{"formula": "FrBiBr6", "sg": "R-3", "case": "+1.5% biaxial strain in the (11-20) plane", "xc": "mBEEF", "volume [Å3/atom]": 40.5}
{"formula": "CaSn2", "sg": "P-3m1", "xc": "DFT-r2SCAN", "volume [Å3/atom]": 30.4}
{"formula": "rubidium barium bismuth antimonide (Rb2Ba2BiSb)", "sg": "P-4m2, #115", "xc": "DFT-r2SCAN", "volume [Å3/atom]": 50.6}
{"formula": "yttrium aluminum chromium nitride (Y6Al2CrN3)", "sg": "C2/m, #12", "xc": "DFT-HSE06", "remark": "not the ground state", "volume [Å3/atom]": 20.2}
{"formula": "Ru-Mo-Al compound RuMo5Al2", "sg": "P-4m2, #115", "xc": "DFT-r2SCAN", "volume [Å3/atom]": 14.9}
{"formula": "KCoTe2", "sg": "R3m", "xc": "ωB97X", "volume [Å3/atom]": 26.4}
{"formula": "S2Sb2Se", "sg": "R-3m, #166", "case": "(0001) biaxial strain, ε = -2.25%", "xc": "r2SCAN+rVV10", "volume [Å3/atom]": 24.7}
{"formula": "GeO5Sr3", "sg": "P-43m, #215", "case": "pressure: 15 GPa", "xc": "DFT-PBEsol", "volume [Å3/atom]": 14.5}
{"formula": "lithium aluminum cobalt oxide (Li2AlCoO4)", "sg": "P2/m, #10", "xc": "PET-OMat-S (machine-learned potential)", "volume [Å3/atom]": 8.2}
{"formula": "anticotunnite Li2O", "xc": "DFT-r2SCAN", "volume [Å3/atom]": 7.6, "experiment": "Li2O (Fm-3m): volume = 8.18 Å³/atom (diffraction)"}
{"formula": "sodium lanthanum sulfide (NaLaS2)", "sg": "R-3m, #166", "xc": "LDA+U", "volume [Å3/atom]": 23.9}
{"formula": "Ni-Li compound Ni5Li", "sg": "P4/mmm, #123", "xc": "HSEsol", "volume [Å3/atom]": 10.7}
{"formula": "strontium tin sulfide (Sr6SnS8)", "sg": "Fm-3m, #225", "xc": "DFT-PBEsol", "volume [Å3/atom]": 27.6}
{"formula": "Cr-Re-Fe-Al compound CrReFeAl", "sg": "Pmmm, #47", "xc": "HSEsol", "volume [Å3/atom]": 12.1}
{"formula": "yttrium cobalt platinum carbide (Y2CoPtC)", "sg": "P4/mmm, #123", "xc": "rSCAN", "volume [Å3/atom]": 17.5}
{"formula": "YCuOTe", "sg": "P4/nmm", "xc": "LDA+U", "volume [Å3/atom]": 17.5}
{"formula": "Ag2Se3Si", "sg": "P21/c, #14", "case": "-3.6% uniaxial deformation along [010]", "xc": "DFT-r2SCAN", "volume [Å3/atom]": 24.2}
{"formula": "strontium lanthanum bismuth sulfide (SrLaBiS)", "sg": "R3m, #160", "xc": "DFT-HSE06", "volume [Å3/atom]": 32.4}
{"formula": "Co3GeIrSi3", "sg": "R3, #146", "xc": "HISS", "volume [Å3/atom]": 11.3}
{"formula": "Sc-Pt-Zn compound ScPt2Zn", "sg": "I4/mmm, #139", "case": "-0.75% uniaxial deformation along [100]", "xc": "DFT-r2SCAN", "volume [Å3/atom]": 15.6}
{"formula": "SrZn2PbTeSe3", "sg": "Pm", "xc": "vdW-DF3-opt1", "volume [Å3/atom]": 28.1}
{"formula": "Li2SbTe", "sg": "Amm2, #38", "xc": "DFT-HSE06", "volume [Å3/atom]": 24.4}
{"formula": "CdAlSiN3", "sg": "P21", "case": "-1.5% biaxial strain in the (100) plane", "xc": "HSEsol", "volume [Å3/atom]": 10.9}
{"formula": "Hf-Cr-In compound Hf2CrIn", "sg": "P4/mmm, #123", "case": "+0.8% uniaxial deformation along [100]", "xc": "PET-OMat-S (machine-learned potential)", "volume [Å3/atom]": 19.3}
{"formula": "magnesium antimonide (Mg3Sb2)", "sg": "P-3m1, #164", "xc": "TM", "volume [Å3/atom]": 25.5, "experiment": "volume = 26.18 Å³/atom (diffraction)"}
{"formula": "Y-Pd-Zn-Al compound YPdZn2Al", "sg": "Imm2, #44", "xc": "DFT-HSE06", "volume [Å3/atom]": 18.5}
{"formula": "TiV2Ru", "sg": "Immm", "xc": "PET-MAD-S 1.6 (machine-learned potential)", "volume [Å3/atom]": 14.1}
{"formula": "L10 AuCu", "sg": "P4/mmm, #123", "case": "-2.4% uniaxial deformation along [001]", "xc": "DFT-PBEsol", "volume [Å3/atom]": 14.2, "experiment": "unstrained AuCu (P4/mmm): volume = 14.39 Å³/atom (diffraction)"}
{"formula": "silver cadmium tin telluride (Ag2CdSnTe4)", "sg": "I-42m, #121", "xc": "PET-OMat-S (machine-learned potential)", "volume [Å3/atom]": 34.9}
{"formula": "magnesium nickel oxide (MgNiO2)", "sg": "Pmmm, #47", "xc": "SevenNet-0 (machine-learned potential)", "volume [Å3/atom]": 9.5}
{"formula": "cadmium tin sulfide (CdSnS2)", "sg": "Amm2, #38", "xc": "DFT (LDA)", "volume [Å3/atom]": 21.3}
{"formula": "gallium tantalum niobium oxide (Ga2TaNbO8)", "sg": "Cm, #8", "xc": "DFT-r2SCAN", "volume [Å3/atom]": 12.4}